rock-salt RaS
functional: SCAN+rVV10
atomic volume: 35.5 Å³ per atom

InAg3Sr2 (Cm), at 3 gigapascals
functional: vdW-DF2
atomic volume: 27.5 Å³ per atom

CsLi2Sb (Fm-3m)
functional: HSE12
atomic volume: 27.8 Å³ per atom

Sr2Ag2PAs (P-6m2), at 4 GPa
functional: GGA-PBEsol
atomic volume: 21.9 Å³ per atom

SnAuPdAg3 (P1)
functional: r2SCAN meta-GGA
atomic volume: 17.6 Å³ per atom

ZrSi2 (Cmcm), -1.5% strain applied along the [100] axis
functional: HSE06 hybrid DFT
atomic volume: 16.4 Å³ per atom
measured: unstrained ZrSi2 (Cmcm): volume = 16.79 Å³/atom (diffraction)

NbRh (P4/mmm), +0.8% biaxial strain in the (100) plane
functional: BEEF-vdW
atomic volume: 16.2 Å³ per atom
measured: unstrained NbRh (P4/mmm): volume = 15.38 Å³/atom (diffraction)

BiInNa2IBr5 (P1)
functional: GGA-PBEsol
atomic volume: 34.5 Å³ per atom

Ag4SrP2 (R-3m)
functional: GGA-PBEsol
atomic volume: 19.0 Å³ per atom

Bi2CaO6 (P-31m)
functional: WC
atomic volume: 15.1 Å³ per atom

AlAu2 (C2/m)
functional: GGA-PBEsol
atomic volume: 16.6 Å³ per atom

B2 GaCo, at 9 gigapascals
functional: SG4
atomic volume: 11.0 Å³ per atom
measured: GaCo (Pm-3m) at ambient pressure: volume = 11.92 Å³/atom (diffraction)